First-principles data

At the vdW-DF2 level, BeZnB in F-43m, No. 216 shows a theoretical band gap of 0.00 eV.
At the r2SCAN+D3(BJ) level, ZrSe3 in P21/m (-3% biaxial strain in the (001) plane) (remark: doubtful: the gap is so narrow that the bands may be crossed or inverted) shows a theoretical smallest direct gap of 0.515 eV.
At the r2SCAN+D3(BJ) level, Ga$_{3}$AlP$_{2}$As$_{2}$ in Pmm2, No. 25 (at 0.5 GPa) shows a static dielectric constant ε$_{0}$ of 11.4.
According to DFT (r2SCAN), ordered Mg$_{0.5}$Hg$_{0.5}$Se in P2$_{1}$/m, No. 11 has a lowest q = 0 optical phonon frequency ν$_{opt}$ (minus sign if imaginary) of 18.46 cm^-1, an average κ$_{L}$ at 300 K of 1.560 W/m-K and a mean phonon thermal conductivity κ$_{ph}$ at 300 K, excluding phonon-isotope scattering of 1.571 W/m-K.
At the r2SCAN-L level, CsRbK2Au2Sb2 in Pm (remark: doubtful: it includes the strain energy of another functional's geometry) shows an E$_{mix}$ (ref. RbKAuSb and CsKAuSb, both Ama2) of 0.953 meV/atom.
According to r2SCAN+D4+SOC, Hg$_{2}$Zn$_{3}$Se$_{4}$Te in R3m, No. 160 (-1% biaxial strain in the (0001) plane) has a theoretical band gap of 0.00 eV.
When MgCrO4 (Cmcm) is measured, the volume is 11.78 Å³/atom (diffraction). At the DFT (r2SCAN) level, MgCrO4 in Cmcm shows a mean atomic volume of 12.1 Å³ per atom.
At the TM level, RbK₂NaBr₄ (rubidium potassium sodium bromide) in P2/m, No. 10 shows an effective mass of electrons of 0.38 m₀.
At the hybrid DFT (HSE06) level, TiVMoRuN$_{2}$ in C2, No. 5 shows a mean atomic volume of 11.1 Å³ per atom.
At the DFT (LDA) level, ScAgCuIn in F-43m (-1% biaxial strain in the (001) plane) shows a D(E) averaged from about 0.2 eV below to about 0.2 eV above E$_{F}$ of 0.392 states/eV per atom and an avg. Fermi velocity v$_{F}$ of 5.913 10⁵ m/s.
According to DFT (PBEsol), BeCdSSe in Pmc2$_{1}$, No. 26 has a mean atomic volume of 20.3 Å³ per atom.
According to DD-r2SCANH+SOC, PbMgCd₂TeSSe₂ in P1, No. 1 has a theoretical band gap of 2.33 eV.
According to optPBE-vdW, Mg$_{2}$CaI$_{6}$ in C2/m, No. 12 has a theoretical band gap of 3.45 eV.
According to DD-RSH-CAM, ScBiSb2Se2Te4 in Pm (+1.5% biaxial strain in the (010) plane, other dimensions held) has a theoretical smallest direct gap of 1.154 eV.
Experimentally, C (diamond, Fd-3m) has a highest zone-centre phonon of 1332 cm⁻¹ (single crystal, T2g, Raman). At the rVV10 level, C in R-3m, No. 166 (remark: doubtful: the k-mesh, or the interpolation on it, may be too coarse; without LO-TO splitting) shows a highest-frequency Γ mode without LO–TO splitting of 1563 cm^-1.
At the DFT (r2SCAN) level, B$_{2}$PAs in I-42d, No. 122 shows a static dielectric constant ε$_{0}$ of 9.2.